First-principles data

CaZrP2O8 [C2/m]; LDA; theoretical band gap: 3.65 eV
CaCd2AsSb [P3m1]; r2SCANh; theoretical band gap: 0.59 eV
A15 triniobium germanide, -0.5% (111) biaxial strain; r²SCAN; theoretical band gap: 0.00 eV [measured: unstrained Nb3Ge (Pm-3n): band gap = 0 eV (a metal, no gap)]
Ba3SiS4O [R3m], at 1.5 GPa; DD-PBE0; theoretical band gap: 4.48 eV
PtPd6Cd [P4/mmm]; r²SCAN; theoretical band gap: 0.00 eV
C18H10Cl2 [P-1], P = 4 GPa; r2SCAN+D3(BJ); theoretical band gap: 0.91 eV
TaNb6WC4 [P3m1], (0001) biaxial strain, ε_∥ = +1%, ε_⊥ = 0; HSE06; theoretical band gap: 0.00 eV
MgCo6GaC2 [Fm-3m]; LDA; theoretical band gap: 0.00 eV
Y5Sc3As2P6 [R-3m]; BEEF-vdW; theoretical band gap: 0.00 eV
Ba3ZrHf2O9 [P4/mmm], at 3 GPa; GGA-PBEsol; theoretical band gap: 3.35 eV
Ti6AlGa2N3 [C2/m], ordered, space group C2/m, 33% unlike pairs; HSE12s; theoretical band gap: 0.00 eV
K3BiAs6Se12 [P-3], +2% uniaxial strain along [1-100], other dimensions held; GGA-PBEsol; theoretical band gap: 1.29 eV
cesium hexachlorostannate(IV) (Cs2SnCl6) [I4/mmm], P21/c before relaxation; HSE06@PBE; theoretical band gap: 4.03 eV [measured: Cs2SnCl6 (Fm-3m): optical gap = 4.89 eV (powder, diffuse reflectance)]
Zn4S2SeTe [Pm]; evGW0@r2SCAN; theoretical band gap: 2.06 eV
AuCl3 [P21/c]; RS-DDH; theoretical band gap: 2.57 eV
In2AsSb [P1]; r²SCAN; theoretical band gap: 0.00 eV [measured: InAs0.50Sb0.50 (alloy, zinc blende, F-43m): band gap = 0.11 eV (film, 5 K, magneto-infrared transmission)]